Ta5MoN6 in P-6 by r²SCAN+SOC => average volume per atom 11 A^3/atom
In3Pd3Pt3ScZr2 in Imm2 by GAM => average volume per atom 18 A^3/atom
Ba2O6ScTa in P4/mmm by r²SCAN+D3(BJ)-ATM => average volume per atom 14 A^3/atom
Ag2BeSe4Ti in I-4, at 2 GPa by HSE06 => average volume per atom 23 A^3/atom
LaPd in Cmcm by r²SCAN+SOC => average volume per atom 26 A^3/atom
OPbS in P2_12_12 by rVV10 => average volume per atom 22 A^3/atom
CaAu2Si in R-3m by r²SCAN+SOC => average volume per atom 21 A^3/atom
ZrSi2 in Cmcm by PET-OMat-S (machine-learned potential) => average volume per atom 17 A^3/atom; vs experimental value: volume = 16.79 Å³/atom (diffraction)
Hf2N2Zr in R-3m by r²SCAN => average volume per atom 14 A^3/atom
Ni5Ta in F-43m, -1.2% strain applied along the [111] axis by HSEsol => average volume per atom 11 A^3/atom
scheelite-type BaO4W by PET-OMAD-S (machine-learned potential) => average volume per atom 17 A^3/atom
Au3BiInSn in R3 by HSE06 => average volume per atom 23 A^3/atom
Ge2Pb3Se2Te3 in Imm2 by r²SCAN+rVV10 => average volume per atom 30 A^3/atom
C54 Ge2Ti, under biaxial strain of +2% in the (100) plane by MS-PBEl => average volume per atom 16 A^3/atom; vs experimental value: unstrained Ge2Ti (Fddd): volume = 15.97 Å³/atom (diffraction)
N2Sr in C2/c by PET-MAD-S 1.6 (machine-learned potential) => average volume per atom 15 A^3/atom
Pd3Zn in Pmmm by vdW-DF-cx => average volume per atom 14 A^3/atom
MgGdCu2 in Fm-3m by HSE06 => average volume per atom 19 A^3/atom
Ag2Zn2AlGaSe6 in P1 by PET-MAD-S 1.6 (machine-learned potential) => average volume per atom 24 A^3/atom
AuCd-type NbPt by r²SCAN+SOC => average volume per atom 16 A^3/atom
Co2MgTa in P4/mmm by HSE06 (remark: doubtful) => average volume per atom 15 A^3/atom
Cl3KRb2 in P-3m1 by r²SCAN => average volume per atom 34 A^3/atom
t-HfO2, under biaxial strain of +2.4% in the (100) plane by HSE06 => average volume per atom 11 A^3/atom; vs experimental value: unstrained HfO2 (P21/c): volume = 11.53 Å³/atom (diffraction)
WIrNiSi3 in Pmm2 by PET-OMat-S (machine-learned potential) => average volume per atom 15 A^3/atom
Ti4Zr in I4/m by HSE06 => average volume per atom 18 A^3/atom
La2O5Si in I4_1/amd by PET-MAD-S 1.6 (machine-learned potential) => average volume per atom 17 A^3/atom
MgP2 in Pna21 by r²SCAN (remark: doubtful: two programs disagree under PBEsol) => average volume per atom 23 A^3/atom
Ag2LiRbTe2 in P-3m1 by MACE-MPA-0 (machine-learned potential) => average volume per atom 29 A^3/atom
MgSe2Zn in Pmn2_1 by LDA => average volume per atom 24 A^3/atom
CdZn3S3Te in Cm, -1.5% uniaxial strain along [100] by WC => average volume per atom 23 A^3/atom
B2 AlNi in Pm-3m by HISS => average volume per atom 12 A^3/atom; vs experimental value: volume = 11.96 Å³/atom (diffraction)
AlNTi2 MAX phase, under biaxial strain of +0.5% in the (0001) plane by PBEsol => average volume per atom 13 A^3/atom
ScYAl2N4 in P2/m by r²SCAN => average volume per atom 11 A^3/atom